Calculated properties

Within r2SCAN, FIRb (I4/mmm) (constrained to the CsIF lattice) is found to have a lowest optical phonon at the zone centre (negative if imaginary) of 30.90 cm⁻¹.
Within r2SCAN, Bi₄O₇ (P1̄) (+3% (100) biaxial strain, out-of-plane dimension fixed) is found to have a lowest optical phonon at the zone centre (negative if imaginary) of 27.11 cm⁻¹, a mean electronic relative permittivity of 5.939 and a long-wavelength refractive index (mean over directions) of 2.437.
F₃Sb (Cmcm) was studied in rVV10 (remark: doubtful: it relaxed to a cell whose proportions differ from the given one's by over 8%), where its volume equals 14.2 Å³ per atom. Experimentally, F3Sb (Ama2) has a volume of 16.76 Å³/atom (diffraction).
Within HSE06, AuNi₅Sn₆ (R3̄) (at 4 GPa) is found to have a theoretical band gap of 0.00 eV.
Within PBEsol, CuMgTe₂ (Amm2) (constrained to the MgAgTe₂ lattice) is found to have a density of states within about 0.2 eV of the Fermi level of 0.494 states/eV per atom, a mean Fermi velocity of 4.458 10⁵ m/s, a Drude plasma energy (mean over directions) of 3.520 eV and a resistivity times mean free path, ρλ (mean over directions) of 20.76 10⁻¹⁶ Ω m².
BBiS₄Sr (C2/m) was studied in r²SCAN+D3(BJ), where its hole mass (harmonic mean over directions) equals 0.645 m_e.
Within HSE06, Mn₃S₂Te₂Zn (R3m) (constrained to the Cd₃ZnS₂Te₂ lattice) is found to have a magnetic moment of 1.88 μB per atom.
Cu₄InSc (F4̄3m) was studied in r2SCAN, where its density equals 7.938 g/cm³, its mean distance to the nearest neighbour equals 2.624 Å, its lattice constant a equals 7.023 Å and its mean distance from the Sc site to its 16 nearest neighbours equals 2.944 Å.
S₅SeZr₃ (R3) (+1% (0001) biaxial strain, out-of-plane dimension fixed) was studied in HSE06+D3, where its mean distance to the nearest neighbour equals 2.576 Å, its shortest distance from S to its first shell of neighbours equals 2.561 Å and its longest distance from S to its first shell of neighbours equals 2.566 Å.
Within PET-OMat-S (machine-learned potential), CdPbSe₂ (P4/mmm) is found to have a highest zone-centre vibration of the computed cell of 111.3 cm⁻¹ and an energy of mixing from PbSe and CdSe in the Fm-3m structure of 50.06 meV/atom.
Within HSE06, TaNiCu (P-6m2) is found to have an elastic Debye temperature of 329.9 K.
Ca₃Cd₂ (Immm) was studied in PBEsol, where its density of states within about 0.2 eV of the Fermi level equals 0.834 states/eV per atom, its shear modulus (Hill average) equals 12.37 GPa, its Young's modulus (Hill average) equals 32.55 GPa, its Drude plasma energy (mean over directions) equals 4.371 eV, its resistivity times mean free path, ρλ (mean over directions) equals 14.77 10⁻¹⁶ Ω m² and its Poisson's ratio (Hill average) equals 0.316.
Within r2SCAN, chalcopyrite AuInS₂ is found to have a formation energy of -0.41 eV per atom.
Within r2SCAN, YMg2Si2 (C2/m) is found to have a volume of 20.1 Å³ per atom.
Within r2SCAN, CaY3Pt4Zn2 (C2) (on the lattice of CaY3Pt4Cd2) is found to have a lowest optical phonon at the zone centre (negative if imaginary) of 55.57 cm⁻¹.
Within HISS, Ge₂Si₃Sn₃ (P3m1) (at 0.5 GPa) is found to have a theoretical band gap of 0.00 eV.